Simulation summary

At the HSE06+D3 level, C20H17N3O3 [P1] shows a calculated band gap of 4.26 eV. According to DFT (PBEsol), GaAu2Mg2 [Immm, #71] (+1% biaxial strain in the (010) plane) has a density of states within about 0.2 eV of the Fermi level of 0.293 states/eV per atom, an energy relative to the unstrained cell of 1.181 meV/atom and a mean in-plane stress, positive in tension of 1.061 GPa. According to r2SCAN meta-GGA, HgMn3S2Se2 [R3m, #160] has a largest spin moment on one atom of 4.485 μB. According to vdW-DF-cx, C6H12 [P21/c] (at 3 GPa) has a calculated smallest direct gap of 7.240 eV. According to WC, Ru6Sc2B [Fm-3m, #225] has a calculated band gap of 0.00 eV. At the DFT (PBEsol) level, W2Zr [P63/mmc, #194] shows a volume of 18.2 Å³ per atom. In the lab, W2Zr (Fd-3m) shows a volume of 18.51 Å³/atom (diffraction). According to WC, L12 CrPt3 [Pm-3m] has a net magnetic moment of 0.67 μB per atom. As measured, it has a saturation moment per atom of 0.545 μB (Cu3Au type, 0 K, ordered state). At the HISS+SOC level, CsRbPdC2 [P3m1] shows a calculated band gap of 2.86 eV. At the mBEEF level, PrRbS2 [R-3m, #166] shows a largest spin moment on one atom of 1.926 μB. According to DFT (PBEsol), Ta2Na2Se3S [P3m1, #156] (remark: doubtful) has a static dielectric constant of 13.4. At the r2SCAN+D3(BJ) level, C9H9ClO3 [P21] (at 0.5 GPa) shows a lattice constant a of 6.094 Å, a lattice constant b of 6.809 Å, a density of 1.588 g/cm³, a mean distance to the nearest neighbour of 1.160 Å, a shortest distance from H to its first shell of neighbours of 1.011 Å and a longest distance from H to its first shell of neighbours of 1.091 Å. Experimentally, C9H9ClO3 (P21) has a = 6.377, b = 6.972, c = 10.514 Å (122 K, on the paper's own axes). According to Stillinger-Weber (force field), HgCdSSe [Ima2, #46] has a shear modulus (Hill average) of 28.10 GPa, a Young's modulus (Hill average) of 72.63 GPa, a highest zone-centre vibration of the computed cell of 356.9 cm⁻¹, an energy relative to the Pmm2 order of 0.144 meV/atom, a Poisson's ratio (Hill average) of 0.292 and a longitudinal speed of sound in a polycrystal of 3.790 km/s.